Computed values

Measurements on unstrained Ba3SrNb2O9 (P63/mmc) find a volume of 16.33 Å³/atom (diffraction). SevenNet-l3i5 (machine-learned potential) gives Ba3SrNb2O9 (P63/mmc) (+1% biaxial strain in the (0001) plane) a mean atomic volume of 17 Å³/atom.

GGA-PBEsol predicts that ordered Sn0.625Ge0.375O (I4mm, tetragonal) (on the lattice of Pb5Ge3O8) has a calculated VBM–CBM gap of 0.8 eV.

As measured, MgMoO4 (C2/m) has an optical gap of 4.97 eV (the energy at which the edge's Urbach tails converge, from 100 to 500 K, by optical absorption, on a single crystal). HSE gives MgMoO4 (P4/nbm, tetragonal) a calculated direct band gap of 3.449 eV and a median optical excitation energy of 8.192 eV.

As measured, CuGeO3 (Pmma) has a = 8.47, b = 2.941, c = 4.81 Å (diffraction, on the paper's own axes) and a density of 5.11 g/cm³. r²SCAN+D3(BJ) predicts that orthorhombic CuGeO3 (Pmma, orthorhombic) has a cell parameter a of 8.201 Å, a length of lattice vector b of 2.945 Å, a lattice parameter c of 4.840 Å, a calculated density of 5.232 g/cm³, an average distance from each atom to its closest neighbor of 1.792 Å and a minimum first-shell distance around Cu of 1.937 Å.

GGA-PBEsol gives Ir5Ge (C2/m, monoclinic) an average first-shell bond length around the Ir site of 2.788 Å.

r²SCAN predicts that Sc3Ni2Ag (P4/mmm) has an elastic stiffness coefficient c33 of 153.1 GPa, an elastic stiffness coefficient c44 of 41.31 GPa, a polycrystalline Poisson's ratio ν (Hill average) of 0.328, a polycrystalline P-wave velocity of 5.199 km s⁻¹, a polycrystalline shear wave velocity of 2.629 km s⁻¹ and a Debye temperature (elastic) of 340.9 K.

HSE predicts that Y2SnTe4 (Cm, monoclinic) (at 2 GPa) has a cell parameter a of 15.52 Å, a length of lattice vector b of 4.327 Å, a lattice parameter c of 7.794 Å, a calculated density of 5.775 g/cm³, an average distance from each atom to its closest neighbor of 2.998 Å and a minimum first-shell distance around Y of 2.982 Å.

mTASK gives CsAgBr2 (P4/nmm, tetragonal) a calculated VBM–CBM gap of 3.7 eV.

GGA-PBEsol predicts that SrHgGeSe4 (Ama2) (at 3 GPa) has an electron effective mass of 0.42 m_e.

HSE06@PBE gives orthorhombic Ta3N5 a calculated direct band gap of 2.651 eV.

GGA-PBEsol predicts that K2PbCd2Te4 (C2/m, monoclinic) has a calculated direct band gap of 1.370 eV.

GW (G0W0 from r²SCAN) gives C9H5N (P-1) (at 1.5 GPa) a calculated VBM–CBM gap of 5.0 eV.